Q: What does PBE0@PBE give for a 2D slab of orthorhombic indium(I) iodide (Cmcm) (1 layer)?
A: The theoretical smallest direct gap is 3.595 eV.

Task: estimate the PBEsol result for the (11-20) facet of rhombohedral Co2PtNi2 (R3m) (3.9 Å film).
Answer: mean nearest-neighbor separation 2.347 Å, distance between the top and bottom atomic planes of the slab 2.742 Å and minimum interatomic distance 2.191 Å

Q: What does MACE-MPA-0 (machine-learned potential) give for the (100) facet of perovskite lanthanum lutetium oxide (9.0 Å film)?
A: The E_surf is 1.09 J m-2.

Q: What does PBEsol give for trigonal CdSiCTe (P3m1)?
A: The E_f is 0.67 eV atom⁻¹.

Q: What does PBEsol+D3(BJ) give for SnGeS2Se2 (P2/m) (remark: doubtful: the gap is so narrow that the bands may be crossed or inverted)?
A: The theoretical bandgap is 0.03 eV.

Q: What does PBEsol give for Cl replacing Te in trigonal Sn3Se2Te (P-3m1) (1 in 4) (remark: doubtful)?
A: The length of lattice vector c is 10.57 Å.

Task: estimate the r2SCAN result for Sb replacing Sn in monoclinic SnGeSiN4 (P21/m) (1 in 4).
Answer: theoretical largest spacing between adjacent energy levels near the Fermi level 1.695 eV and theoretical electronic gap between occupied and empty levels 0.000 eV

Task: estimate the PBEsol result for the (111) facet of Cu3Au-type Ni3Pt (4.2 Å film).
Answer: theoretical bandgap 0.00 eV

Q: What does PBEsol give for the (010) facet of orthorhombic SrCaPt2Cd (Imm2) (8.8 Å film)?
A: The E_surf is 1.02 J m-2.

Task: estimate the r2SCAN result for the (100) facet of orthorhombic TiNbO4 (Cmmm) (6.6 Å film).
Answer: mean density of states in a window of roughly ±0.2 eV centred on EF 0.407 states/eV per atom

Task: estimate the PBEsol result for orthorhombic CdPdO2 (Pmna) (remark: doubtful).
Answer: harmonic average of the effective mass of holes over crystal directions 1.131 m_e

Task: estimate the PBE result for a neutral Ca vacancy in rhombohedral CaRuN2 (R3m) (28-atom cell).
Answer: average outward movement of the atoms coordinating the defect site -0.111 Å and maximum host-atom displacement Δr_max 0.344 Å

Task: estimate the PBEsol result for a neutral N vacancy in tetragonal ScInAl2N4 (I-4) (32-atom cell, from the pure elements).
Answer: E_form 3.68 eV

Task: estimate the PBEsol result for P replacing O (site 1 of 5) in orthorhombic HfWO5 (Pmc21) (10% P).
Answer: unit-cell parameter a 3.765 Å, lattice constant b 5.935 Å and average distance from the impurity site to the 2 nearest atoms 2.397 Å

Q: What does PBEsol give for As replacing Ge (3-fold site) in trigonal SnSi2CGe2 (P3m1) (under -2% of biaxial strain in the (0001) plane (on the ordered crystal's own axes), 1 in 8) (remark: doubtful)?
A: The total magnetic moment per cell is 0.273 μ_B and the maximum local spin moment is 0.012 μ_B.

Measurements on La2O3 (C-form, Ia-3) find an optical gap of 5.6 eV (film, onset of strong absorption, UV absorption edge).
Task: estimate the HSE06+D3(BJ) result for Lu substituting for La (site 2 of 2) in cubic La2O3 (Ia-3) (1 in 16).
Answer: theoretical largest spacing between adjacent energy levels near the Fermi level 4.761 eV and theoretical electronic gap between occupied and empty levels 4.761 eV

Task: estimate the r2SCAN result for the (010) facet of orthorhombic InGa2As3 (Cmc21) (10.6 Å film).
Answer: E_surf 0.57 J m-2

Task: estimate the PBE result for neutral O in an interstitial position in galena (lead(II) sulfide) (Fm-3m) (32-atom cell).
Answer: maximum host-atom displacement Δr_max 0.538 Å

Q: What does HSE06 give for Sb replacing Se in hexagonal YSeH (P-6m2) (1 in 8)?
A: The theoretical largest spacing between adjacent energy levels near the Fermi level is 1.951 eV, the theoretical electronic gap between occupied and empty levels is 0.000 eV, the total magnetic moment per cell is 0.987 μ_B and the maximum local spin moment is 0.290 μ_B.

Task: estimate the r2SCAN result for the (100) surface of Hf2TiN3 (C2/m) (19.9 Å film).
Answer: electron work function 2.36 eV

Experiment gives HAlO2 (Pnma) a volume of 7.38 Å³/atom (diffraction).
Task: estimate the MACE-MPA-0 (machine-learned potential) result for pyrite-type HAlO2.
Answer: cell volume per atom 6.9 Å^3/atom

Task: estimate the PBE result for a 2D slab of orthorhombic Sn2AsBr (Pmn21) (2 layers).
Answer: theoretical bandgap 0.48 eV

Q: What does PBEsol give for a neutral Zr vacancy in cubic barium zirconate (Pm-3m) (40-atom cell, from the pure elements)?
A: The E_form is 16.40 eV.

Task: estimate the WC result for the (0001) facet of hcp rhodium metal (P63/mmc) (6.5 Å film) (remark: doubtful: it includes the strain energy of another functional's geometry).
Answer: E_surf 2.40 J m-2